First-principles data

At the DFT (PBEsol) level, Ag at the Rh position (Ag(Rh)) in tetragonal Sn2IrRhBa [P4/nmm, no. 129] (10% Ag-doped) shows an electronic DOS in a window of about ±0.4 eV centered on the Fermi energy of 0.674 states/eV per atom.
According to r²SCAN+rVV10, orthorhombic Al3Ni5 [Cmmm, no. 65] has an electronic DOS in a window of about ±0.4 eV centered on the Fermi energy of 0.436 states/eV per atom.
At the DD-r²SCANH level, Ir at the In position (Ir(In)) in GaInO3 II (on 1 of 8 sublattice sites) shows a calculated HOMO-LUMO gap of 2.634 eV.
According to rev-vdW-DF2, a neutral Sn vacancy (site 1 of 3) in Ca2RhPt3Sn4 [P-4m2] (30-atom cell, from the pure elements) (remark: doubtful: it includes the strain energy of another functional's geometry) has a defect formation enthalpy ΔHf of 1.1 eV.
According to HSE06 hybrid DFT, CoPtPdNi [I-4m2] has an electronic DOS in a window of about ±0.2 eV centered on the Fermi energy of 0.383 states/eV per atom, a spin polarisation near the Fermi level of -48.40 % and a maximum local spin moment of 2.394 Bohr magnetons.
According to PBEsol+DMFT, the tetragonal Al4Mo(100) surface [I4/m, no. 87] (t_film = 6.5 Å) has a maximum PM-phase persistent d-shell moment of 0.231 Bohr magnetons, a largest instantaneous d-shell magnetic moment of 1.774 Bohr magnetons and a quasiparticle mass renormalization of 1.135.
According to MS-B86bl, Hg substituting for In in Pd7In [Fm-3m] (1 in 4) has an electronic DOS in a window of about ±0.4 eV centered on the Fermi energy of 1.197 states/eV per atom.
At the r2SCAN meta-GGA level, the tetragonal Al4Ni3Ru(110) surface [P4/mmm, no. 123] (t_film = 10.4 Å) shows an electronic DOS in a window of about ±0.2 eV centered on the Fermi energy of 0.406 states/eV per atom.
At the SevenNet-l3i5 (machine-learned potential) level, a neutral missing P atom (v(P)) (site 3 of 4) in triclinic Al3In3P4Sb2 [P1, no. 1] (pure-element reservoirs, 48-atom supercell) shows a defect formation enthalpy ΔHf of 2.4 eV.
According to r²SCAN+D3(BJ)-ATM, a neutral missing O atom (Va(O)) in monoclinic VRbOBr4 [C2, no. 5] (pure-element reservoirs, 28-atom supercell) has a defect formation enthalpy ΔHf of 2.1 eV.
At the MS2 level, the B-tantala(110) surface (t_film = 9.1 Å) shows a calculated VBM–CBM gap of 3.2 eV. In experiments on bulk Ta2O5 (phase not stated), the band gap is 4.0 eV (approximate).
At the r2SCAN meta-GGA level, tetragonal AgCaF4 [I4/mcm, no. 140] shows an atomic volume of 14 Å3/atom.
At the HSE06 hybrid DFT level, tetragonal Al4Ir2Ru5CoTi4 [I4mm, no. 107] (short dopant–dopant distance) shows an electronic DOS in a window of about ±0.4 eV centered on the Fermi energy of 0.150 states/eV per atom.
According to HSE06 hybrid DFT, neutral In on the Br site (In(Br)) (4-fold site) in monoclinic InSrClBr2 [P21/m, no. 11] (calculated in a cell of 30 atoms) (remark: doubtful: the cell, or its vacuum, may be too small for this result) has a calculated largest eigenvalue gap in the neighborhood of the Fermi level of 1.027 eV and a calculated HOMO-LUMO gap of 0.605 eV.
At the HSE06@PBE level, a two-dimensional crystal of trigonal stannic oxide [P-3m1, no. 164] (thickness of 3 layers) shows an EA of 5.7 eV. Experiment gives SnO2 (P42/mnm) an electron affinity of 4.8 eV.
According to GFN1-xTB (tight binding), Te at the S position (Te(S)) (site 1 of 3) in a sheet of ordered PtS1.5Se0.5 (5.56% Te-doped) has a calculated largest eigenvalue gap in the neighborhood of the Fermi level of 1.256 eV and a calculated HOMO-LUMO gap of 1.256 eV.
According to DFT (PBEsol), orthorhombic CuGd2RbS4 [Cmcm, no. 63] has an a of 3.954 angstrom, a lattice constant b of 13.69 angstrom and a unit cell dimension c of 13.61 angstrom. Experimentally, it has a = 4.003, b = 13.71, c = 13.815 Å (153 K, diffraction, on the paper's own axes).
At the r2SCAN meta-GGA level, cubic GaCoRuMn [F-43m, no. 216] shows a magnetic moment per atom of 0.8 μB/atom.
According to r2SCAN meta-GGA, Fr2Ag2HfSe4 [C2] has a calculated largest eigenvalue gap in the neighborhood of the Fermi level of 2.071 eV and a calculated HOMO-LUMO gap of 2.071 eV.
At the PET-OMAD-S (machine-learned potential) level, tetragonal Ga3Zr5 [I4/mcm, no. 140] shows a heat of formation of -0.6 eV per atom.
According to DFT-LDA, wurtzite CdTe [P63mc] has a calculated largest eigenvalue gap in the neighborhood of the Fermi level of 0.441 eV and a calculated HOMO-LUMO gap of 0.441 eV. Experimentally, CdTe (wurtzite, P63mc) has a band gap of 1.53 eV (nanostructure, micro-photoluminescence).
At the DFT (PBEsol) level, rhombohedral ZrYP2 [R-3m, no. 166] shows an electronic DOS in a window of about ±0.2 eV centered on the Fermi energy of 0.381 states/eV per atom, a mean Fermi speed of 6.357 10⁵ m/s, a Voigt–Reuss–Hill shear modulus of 73.59 GPa, an E_VRH of 182.8 GPa, an elastic stiffness constant C11 of 210.7 GPa and an elastic stiffness constant C12 of 57.47 GPa.
At the DFT (PBEsol) level, a neutral missing Na atom (v(Na)) (site 2 of 2) in monoclinic BaNaBO3 [C2/m, no. 12] (pure-element reservoirs, 48-atom supercell) shows a defect formation enthalpy ΔHf of 3.7 eV.
According to DFT-LDA, a sheet of Hf2TaSe6 [C2/m] (1 layer) (remark: doubtful: it includes the strain energy of another functional's geometry) has a heat of formation of -1.1 eV per atom.